{"compound": "ZrC (zirconium carbide)", "space_group": "R3m", "method": "DFT-PBE", "volume [Å³ per atom]": 13.4, "lab value": "ZrC (Fm-3m): volume = 12.98 Å³/atom (298 K, diffraction)"}
{"compound": "LiCl (lithium chloride)", "space_group": "Immm", "system": "point defect Se_{Cl}, biaxial ε∥ = +1.6% on (110), doping level 1/16", "method": "DFT-PBE", "net spin moment of the cell [μB]": 1, "largest spin moment on one atom [μB]": 0.843}
{"compound": "TlInSe₂ (thallium indium diselenide)", "space_group": "I4/mcm", "system": "(101)-oriented surface, 5.1 Å thin film", "method": "r2SCAN+rVV10", "remark": "doubtful: it includes the strain energy of another functional's geometry", "surface energy [J/m²]": 0.39}
{"compound": "AlB3P4", "space_group": "P-43m", "method": "DFT-PBEsol", "theoretical band gap [eV]": 0.85}
{"compound": "AlIn₂As₂Sb", "space_group": "Imm2", "system": "(100)-oriented surface, 8.7 Å thin film", "method": "DFT-r2SCAN", "mean distance to the nearest neighbour [Å]": 2.576, "distance between the film's outermost nuclei [Å]": 7.096, "shortest distance between two atoms [Å]": 2.429}
{"compound": "HfSSe", "space_group": "P3̄m1", "system": "point defect P_{S}, 1 in every 8 substituted", "method": "DFT (LDA)", "remark": "doubtful", "net spin moment of the cell [μB]": 0.000, "largest spin moment on one atom [μB]": 0.000}
{"compound": "Al₁₀MoTi", "space_group": "P312", "method": "DFT-PBE", "lattice constant a [Å]": 4.945, "lattice constant c [Å]": 9.000}
{"compound": "SiO₂ (silica)", "space_group": "I4̄", "system": "neutral point defect Oᵢ, 36-site supercell", "method": "DFT-PBE", "largest shift of a host atom [Å]": 1.074}
{"compound": "GaInN₂", "space_group": "P3m1", "system": "point defect Sn_{Ga}, 1 in every 9 substituted", "method": "DFT-PBE", "lattice constant a [Å]": 3.423, "lattice constant c [Å]": 5.602, "mean distance from the doped site to its 4 nearest neighbours [Å]": 2.138, "change in volume per atom [%]": 2.202}
{"compound": "WMoO6", "space_group": "Pm", "system": "sheet, 2 layers", "method": "HSE06@PBE", "theoretical smallest direct gap [eV]": 3.198}
{"compound": "Mg₄Ca₂AsN₃", "space_group": "Cm", "method": "PET-MAD-S 1.6 (machine-learned potential)", "bulk modulus [GPa]": 82}
{"compound": "Re₂N", "space_group": "P6₃/mmc", "system": "neutral point defect Nᵢ, 24-atom host supercell, N-rich regime", "method": "DFT-r2SCAN", "remark": "doubtful: it includes the strain energy of another functional's geometry", "defect formation energy [eV]": 2.98}